ZrAu2 (I4/mmm); vdW-DF2; heat of formation -0.6 eV per atom
cubic Laves phase LuFe₂; DFT-r2SCAN; heat of formation -0.1 eV per atom
delafossite CuCrO₂; DFT-r2SCAN; V/N 11 Å^3/atom [measured: volume 10.91 Å³/atom (diffraction)]
GaV4S8 (F-43m); OFR2; V/N 17 Å^3/atom [measured: volume 17.34 Å³/atom (diffraction)]
Sr₂CuO₂Br₂ (I4/mmm); B3LYP (remark: it relaxed far from the starting structure); heat of formation -2.2 eV per atom
ThCr2Si2-type LaPd₂As₂; DFT-r2SCAN; heat of formation -1.0 eV per atom
BiMn₂O₅ (Pbam); HSEsol; elastic stiffness coefficient c33 312 GPa; elastic stiffness coefficient c44 89.2 GPa; elastic stiffness coefficient c66 76.3 GPa
chalcopyrite LiInTe2 (I-42d), on the r2SCAN+rVV10 structure; G0W0@r2SCAN, plus r2SCAN's shift by spin-orbit coupling; calculated direct band gap 2.49 eV [measured: band gap 1.46 eV (chalcopyrite)]